- tetragonal Mg2Pb2SeTe3 (space group P-4m2): PET-OMAD-S (machine-learned potential) (remark: without LO-TO splitting) highest Γ-point phonon frequency 248 1/cm
- cubic Fe7Ge (space group Fm-3m): r2SCAN mass density 7.903 g/cm^3, average distance from each atom to its closest neighbor 2.582 Å, lattice constant a 7.304 Å, average nearest-neighbor distance at the 12-coordinate Fe site 2.582 Å
- rhombohedral ZrS2 (space group R-3m): HSE06 calculated VBM–CBM gap 1.5 eV; vs measured: ZrS2 (P-3m1): band gap = 1.68 eV (n-type)
- monoclinic Si2C3 (space group C2/m), +2% uniaxial strain along [100], other dimensions held: GLLB-SC mh* (harmonic average over directions) 0.431 mₑ
- cubic HgKBr3 (space group Pm-3m): LDA (remark: without LO-TO splitting) highest Γ-point phonon frequency 175 1/cm
- orthorhombic Ti5C4N (space group Immm), +1.5% biaxial strain in the (010) plane: r2SCAN longest N bond length in the first coordination shell 2.205 Å, out-of-plane strain ε⊥ for the (010) orientation -0.650 %
- tetragonal Pt3Zr5 (space group P-4m2): PET-MAD-S 1.6 (machine-learned potential) Voigt–Reuss–Hill shear modulus 34.07 GPa, Young's modulus (Voigt–Reuss–Hill average) 94.01 GPa, elastic tensor component C11 185.0 GPa, elastic tensor component C12 91.97 GPa, elastic tensor component C13 96.45 GPa, elastic tensor component C33 241.6 GPa
- orthorhombic Ni5B2 (space group Cmmm): SevenNet-0 (machine-learned potential) (remark: without LO-TO splitting) highest Γ-point phonon frequency 566 1/cm
- KTlGe2H6 (space group Pm): PET-OMat-S (machine-learned potential) Voigt–Reuss–Hill shear modulus 3.25 GPa, Young's modulus (Voigt–Reuss–Hill average) 8.63 GPa, isotropic Poisson ratio (VRH) 0.326, isotropic aggregate VP 1.870 km/s, speed of sound (shear waves, polycrystal) 0.949 km/s, Debye characteristic temperature from elastic data 120.5 K
- CsNaBr2 (space group P4/nmm): HSE06 average electron effective mass 0.37 mₑ
- tetragonal AlMnCr (space group I4mm): PBEsol average volume per atom 12 Å^3/atom
- AgP3O8 (space group C2/m): r2SCAN (remark: doubtful) mh* (harmonic average over directions) 6.437 mₑ
- KNbO3 (space group Pm-3m), -0.5% uniaxial strain along [001]: r2SCAN+D3(BJ)-ATM calculated VBM–CBM gap 2.0 eV
- rhombohedral BiPb3O6 (space group R-3): SevenNet-l3i5 (machine-learned potential) softest optical mode frequency at q = 0 (negative if unstable) 63.98 1/cm
- rhombohedral Mo2Ti2WC5 (space group R3m), -1.2% biaxial strain in the (0001) plane: r2SCAN lattice constant a 3.028 Å, c-axis lattice parameter 38.31 Å, mass density 8.701 g/cm^3, average distance from each atom to its closest neighbor 2.158 Å, smallest first-neighbour distance of tungsten 2.154 Å, longest W bond length in the first coordination shell 2.171 Å
- rhombohedral MoWO6 (space group R3m), -1.5% biaxial strain in the (0001) plane: vdW-DF-C09 average electron effective mass 0.78 mₑ
- hexagonal VMgN2 (space group P63/mmc): PET-OMat-S (machine-learned potential) Voigt–Reuss–Hill shear modulus 139.2 GPa, Young's modulus (Voigt–Reuss–Hill average) 344.0 GPa, elastic tensor component C11 433.4 GPa, elastic tensor component C12 150.4 GPa, elastic tensor component C13 74.34 GPa, elastic tensor component C33 488.6 GPa
- monoclinic CCl2OS (space group P21/c): HSE06+D3(BJ) calculated lowest direct bandgap 4.475 eV, Voigt–Reuss–Hill shear modulus 3.54 GPa, Young's modulus (Voigt–Reuss–Hill average) 9.16 GPa, isotropic Poisson ratio (VRH) 0.293
- cubic GaMnPd2 (space group Fm-3m), on the lattice of Co2MnGa: r2SCAN largest atomic spin magnetic moment 3.702 μB
- hexagonal diamond Si (space group P63/mmc): PET-MAD-S 1.6 (machine-learned potential) average volume per atom 20 Å^3/atom; vs measured: Si (Fd-3m): volume = 20.02 Å³/atom (298 K, diffraction)
- laitakarite (Bi4Se3), -1.2% uniaxial strain along [11-20]: HSE06+D3(BJ) average volume per atom 29 Å^3/atom; vs measured: unstrained Bi4Se3 (R-3m): volume = 30.08 Å³/atom (diffraction)
- Nb2WCo5Ni4 (space group Pmm2): vdW-DF-C09 near-Fermi-level density of states (DOS, window half-width ≈ 0.4 eV) 0.655 states/eV per atom
- monoclinic RuCe2LiO6 (space group C2/m): PBEsol heat of formation -2.6 eV per atom
- Ga5N2P2As (space group Imm2), +2% uniaxial strain along [010]: r2SCAN calculated lowest direct bandgap 0.838 eV